Computed values

W2Au10Zn3Pd (Amm2), (001) plane strained biaxially by -1.5% by DFT-PBEsol -> average DOS within approximately ±0.4 eV of the Fermi level 0.497 states/eV per atom, strain-induced change in total energy 3.779 meV atom⁻¹, average in-plane normal stress (+ tensile, − compressive) -2.390 GPa
Hf3SnSe7Te (P3m1) by MACE-MPA-0 (machine-learned potential) (remark: doubtful: it includes the strain energy of another functional's geometry) -> formation energy per atom -1.05 eV/atom
NaInBi (P1) by optB88-vdW (remark: doubtful: it includes the strain energy of another functional's geometry) -> formation energy per atom -0.20 eV/atom
YCuS2 (C2/m) by hybrid DFT (HSE06) -> calculated band gap 2.55 eV
TiWNiCu (Pm) by hybrid DFT (HSE06) -> average DOS within approximately ±0.2 eV of the Fermi level 0.425 states/eV per atom
IrPd3 (Pm-3m) by DFT (r2SCAN) -> polycrystalline shear modulus in the Voigt-Reuss-Hill approximation 90.75 GPa, polycrystalline Young's modulus (Hill) 240.8 GPa, single-crystal elastic constant C11 313.0 GPa, single-crystal elastic constant C12 191.4 GPa, single-crystal elastic constant C44 118.7 GPa, Poisson's ratio (Hill) 0.327
KAg2PCl6 (R3), (0001) plane strained biaxially by +3% by WC -> calculated E_g (direct) 2.690 eV
wurtzite HgTe by DFT-PBEsol -> volume per atom 34.6 Å³ per atom [experiment: HgTe (F-43m): volume = 33.70 Å³/atom (diffraction)]